DFT results

Calculations on ilmenite-type cobalt titanium trioxide (r2SCAN+U relaxed structure) with HSE (remark: on the structure from r²SCAN+U) yield an electronic contribution to the dielectric constant of 5.16. In experiments on it, the electronic permittivity is 4.08 (ilmenite, single crystal, along c, 300 K, far-infrared reflectivity fit).

With r²SCAN+rVV10 with independent particles and G0W0's gap, we obtain for chalcopyrite zinc tin diarsenide (space group I-42d) (structure relaxed with r2SCAN+rVV10) an electronic contribution to the dielectric constant of 12.7. As measured, it has an electronic permittivity of 13 (in the basal plane).